Calculated properties

Task: estimate the HSE06+D3(BJ) result for AuF2 [#64].
Answer: density of states within about 0.2 eV of the Fermi energy 0.349 states/eV per atom

Task: estimate the DFT-PBEsol result for Mg4RhPd2Au [#166].
Answer: enthalpy of formation -0.6 eV/atom

Q: What does DFT-HSE06 give for a Si dopant on an O site (Si_O) in Ca4IrO6 [#167] (substituted fraction x = 1/24)?
A: The theoretical largest Eg near the Fermi energy is 1.202 eV, the theoretical energy gap between occupied and unoccupied states is 0.505 eV, the net spin magnetization integrated over the cell is 2 μ_B and the maximum site-projected spin moment is 0.543 μ_B.

Task: estimate the r2SCAN+D3(BJ)-ATM result for the (11-20) surface of BeZn3S2Se2 [R3m] (7.6 Å film).
Answer: theoretical band-gap energy 3.1 eV

Task: estimate the MACE-MPA-0 (machine-learned potential) result for an Ir dopant on a Cu site (Ir_Cu) in CuBC4N4 [#215] (substituted fraction x = 1/4).
Answer: substitution energy E_sub 1.7 eV

Q: What does DFT-r2SCAN give for neutral As on the P site (As_P) (site 3 of 4) in Al2PAs [#160] (supercell of 48 atoms)?
A: The average outward relaxation of the first-neighbor shell around the defect is 0.060 angstrom and the maximum host-atom displacement is 0.061 angstrom.

Q: What does DFT-HSE06 give for La2NiAgZn [#11]?
A: The density of states within about 0.4 eV of the Fermi energy is 0.618 states/eV per atom, the Voigt–Reuss–Hill shear modulus is 12.21 GPa, the isotropic Young's modulus in the Voigt–Reuss–Hill (VRH) scheme is 33.97 GPa and the VRH Poisson's ratio is 0.391.

Task: estimate the PBEsol+DMFT result for BaNb7O9 [#123].
Answer: largest persistent d-electron local moment in the paramagnet 0.098 μ_B and largest instantaneous d-shell magnetic moment 1.578 μ_B

Q: What does r2SCAN0 give for Cl substituting for S in BaCoSO [P21/m] (1 in 8)?
A: The theoretical largest Eg near the Fermi energy is 2.888 eV, the theoretical energy gap between occupied and unoccupied states is 2.888 eV, the net spin magnetization integrated over the cell is 1 μ_B and the maximum site-projected spin moment is 2.539 μ_B.
Measurements on undoped BaCoSO (Cmcm) find a band gap of 1.3 eV (single crystal, 295 K, optical conductivity from reflectance).

Task: estimate the OFR2 result for neutral Nb on the Hf site (Nb_Hf) (site 1 of 3) in Hf3NbC2Si2 [#156] (32-atom host supercell, chemical potentials taken from the elemental phases).
Answer: formation enthalpy 0.4 eV

Q: What does DFT-r2SCAN give for a neutral missing Hf atom (v_Hf) (site 1 of 2) in Hf3TiN2 [#38] (supercell of 24 atoms)?
A: The average outward relaxation of the first-neighbor shell around the defect is 0.040 angstrom and the maximum host-atom displacement is 0.139 angstrom.

Task: estimate the PET-OMAD-S (machine-learned potential) result for Ba2Sr2Cu [P4/mmm].
Answer: enthalpy of formation 0.0 eV/atom

Task: estimate the DFT-PBEsol result for a Cu dopant on a Co site (Cu_Co) in Co2AuS4 [#141] (substituted fraction x = 1/8).
Answer: unit-cell edge length a 6.798 angstrom, lattice parameter c 9.586 angstrom, average bond length at the dopant site (6 nearest neighbors) 2.344 angstrom and change in cell volume per atom 1.392 %

Q: What does SevenNet-0 (machine-learned potential) give for Rb3O4F [#139]?
A: The atomic volume is 22 Å³ per atom.

Q: What does DFT (LDA) give for V2Cr2Al5 [#71] (remark: doubtful: it includes the strain energy of another functional's geometry)?
A: The enthalpy of mixing ΔH_mix from the I4/mmm end members V4Al5 and Cr4Al5 is 12.22 meV atom⁻¹.

Task: estimate the DFT-HSE06 result for a (11-20)-oriented surface of Cu4Al3 [#160] (film thickness 4.1 Å) (remark: doubtful).
Answer: density of states within about 0.2 eV of the Fermi energy 0.275 states/eV per atom

Q: What does SevenNet-l3i5 (machine-learned potential) give for VMo6 [#166] (remark: without LO-TO splitting)?
A: The highest phonon wavenumber at q = 0 (without LO–TO splitting) is 217 cm^-1.

Task: estimate the SevenNet-0 (machine-learned potential) result for a (100)-oriented surface of YSeF [#129] (film thickness 11.5 Å).
Answer: E_surf 0.6 J/m^2

Task: estimate the MACE-MPA-0 (machine-learned potential) result for a (110)-oriented surface of HfTi4N5 [#139] (film thickness 8.6 Å).
Answer: E_surf 1.3 J/m^2

Q: What does PBEsol+DMFT give for a Nb dopant on an In site (Nb_In) in InSb-I (substituted fraction x = 1/16)?
A: The largest persistent d-electron local moment in the paramagnet is 1.899 μ_B and the largest instantaneous d-shell magnetic moment is 2.390 μ_B.

Task: estimate the DFT-HSE06 result for TaMo3Se8 [Pm].
Answer: theoretical band-gap energy 0.0 eV

Task: estimate the SOGGA result for a (10-10)-oriented surface of YAu2In [#194] (film thickness 12.2 Å).
Answer: electron work function 3.7 eV

Q: What does MACE-MPA-0 (machine-learned potential) give for neutral W on the Nb site (W_Nb) in NbWTi2C4 [#166] (32-atom host supercell, chemical potentials taken from the elemental phases)?
A: The formation enthalpy is 0.9 eV.

Task: estimate the MS0 result for Ba2LaTaO6 [#12].
Answer: theoretical band-gap energy 4.0 eV